DFT results

r2SCAN meta-GGA gives NaBiCd4O4(BO3)2 (Pnma, #62) an elastic shear modulus of 38 GPa and a modulus of elasticity of 103 GPa.

r2SCAN+D4 predicts that Y4Th3Te12 (Cm, #8) has a formation energy per atom of -1.5 eV per atom.

HSE06 hybrid DFT gives Gd7TiV7SiO32 (Fmm2, #42) (remark: the magnetic order is undecided) a maximum on-site magnetic moment of 6.90 Bohr magnetons, a magnetic polarization J of 0.13 T and a magnetic energy difference ΔE = E_other − EFM (lowest-energy other order) of -1 meV per magnetic atom.

When Fe3Co7 (Im-3m) is measured, the saturation magnetisation is 1.933 T (298 K). r2SCAN meta-GGA predicts that Fe3Co7 (R-3m, #166) has a maximum on-site magnetic moment of 3.00 Bohr magnetons, a magnetic polarization J of 2.28 T, a magnitude of the spin polarization at the Fermi level of 68 % and a magnetic energy difference ΔE = E_other − EFM (lowest-energy other order) of 104 meV per magnetic atom.

r2SCAN meta-GGA predicts that Ni6PtGe (Fm-3m, #225) has a density of 11.17 g/cm³, a decomposition energy ΔEd (compound minus competing phases) of 20 meV/atom, a crystal binding energy relative to isolated atoms of 4.81 eV per atom and a total density of states (TDOS) at EF of 0.65 per eV per atom.

r2SCAN meta-GGA predicts that Ba2Pd3Ag14 (12-32) (R-3m, #166) has a specific surface energy of 0.9 J/m².

r2SCAN, against HSE06's band edges predicts that Ca on La's site in La3TaS7 (P63) has a donor transition level below the conduction band minimum of 1.80 eV, an acceptor transition level relative to the valence band maximum of 0.60 eV, a depth of the defect's deepest level from the nearer band edge of 0.60 eV, an acceptor-related emission peak energy of 1.52 eV and a classical capture barrier height in the configuration coordinate diagram of 1.28 eV.

HSE06 hybrid DFT gives CuSiAsS (P3m1, #156) a cell volume per atom of 19 Å³ per atom.

r2SCANh gives Cu16ZnGa15Se16S15At (P1, #1) a total magnetic moment per atom of 0.0 μB per atom.

In the lab, PbBiO2Cl (tetragonal Sillen X, I4/mmm) shows a bulk modulus of 56 GPa (powder, 300 K, high-pressure synchrotron XRD). r2SCAN meta-GGA gives PbBiO2Cl (Cmcm, #63) a bulk modulus B0 of 52 GPa.

r2SCAN meta-GGA predicts that Ba5Cr2O7 (Immm, #71) has an elastic shear modulus of 45 GPa and a modulus of elasticity of 116 GPa.

When LuGa3 (Pm-3m) is measured, the volume is 18.11 Å³/atom (diffraction). BEEF-vdW gives LuGa3 (P63/mmc) a cell volume per atom of 19 Å³ per atom.

r2SCAN meta-GGA gives Zr5Si3O (P63/mcm, #193) a total magnetic moment per atom of 0.0 μB per atom.

r2SCANh gives Ag7MnHfV7F48 (C2/m, #12) a formation energy per atom of -2.7 eV per atom.

HSE06 hybrid DFT gives Sr16PdTi15O48 (Fm-3m, #225) a calculated Eg (with SOC) of 3.39 eV, a density of 5.26 g/cm³ and a decomposition energy ΔEd (compound minus competing phases) of 0 meV/atom.

RPBE against the same mixture relaxed again gives Sm3Y2Pt2Bi (I-42m) (compare: mixture) a RPBE energy relative to the mixture of competing phases of 23 meV/atom.

r2SCAN meta-GGA gives IrPt3Si2 (100) (I-42d, #122) a specific surface energy of 2.1 J/m².

r2SCAN meta-GGA predicts that Al2TaN4H2 (R-3m, #166) has a cell volume per atom of 12 Å³ per atom.

GGA-PBEsol gives ZnTa3S6 (001) (P21/m, #11) a specific surface energy of 0.4 J/m².

RPBE gives PbRh3O6 (001) (Cmcm, #63) an oxygen adsorption energy calculated with the RPBE functional of 2.82 eV.

r2SCAN meta-GGA predicts that CsHf4O7N (P42/m, #84) has an elongation of the equilibrium crystal habit of 1.65, a particle flatness (Wulff model) of 1, a fraction of the Wulff shape covered by the predominant {hkl} family of 46 %, a ⟨γ⟩_Wulff of 0.93 J/m², an E_form (5 nm NP) of -3.169 eV per atom and a Wadell sphericity of the Wulff polyhedron of 0.89.

r2SCAN+rVV10 predicts that CrMnSi2 (10-2) (P21, #4) has a vacuum work function of 4.5 eV.

r2SCAN meta-GGA predicts that TiTaWC3 (Cmcm, #63) has an elastic shear modulus of 230 GPa and a modulus of elasticity of 561 GPa.

HSE06, as a correction to r2SCAN+U+rVV10 gives MnCrHfO7 (0001) (P-31c, #163) an ionization potential from the HSE06 hybrid functional of 9.93 eV and an electron affinity χ of the lowest-energy surface calculated with HSE06 of 6.15 eV.

r2SCAN meta-GGA gives Co5Al (P4/mmm) a total magnetic moment per atom of 1.4 μB per atom.

HSE06 hybrid DFT predicts that RbLaGeO4 (Pnma, #62) has a calculated lowest direct bandgap of 5.25 eV.

r2SCAN+rVV10 predicts that Sc2HfPt3SnSb2 (P-4m2) has a total magnetic moment per atom of 0.0 μB per atom.

an optimally tuned hybrid (PBE-based) predicts that spinel CdSc2S4 has a tuned short-range exact-exchange mixing parameter of 31.1 % and a spread of the Wannier function used for tuning of 2.18 Å².

r2SCAN meta-GGA gives CrNi23Sn8 (Amm2, #38) a cell volume per atom of 13 Å³ per atom.

r2SCAN meta-GGA predicts that Ba4CaZnSe2O12 (R-3m, #166) has a density of 6.30 g/cm³, a decomposition energy ΔEd (compound minus competing phases) of 52 meV/atom and a crystal binding energy relative to isolated atoms of 4.69 eV per atom.

r2SCAN+rVV10 gives BeP2O6 (110) (C2/m, #12) a specific surface energy of 0.4 J/m².

r2SCAN+rVV10 gives CsAgSiTe3 (C2/m, #12) a calculated E_gap of 1.2 eV.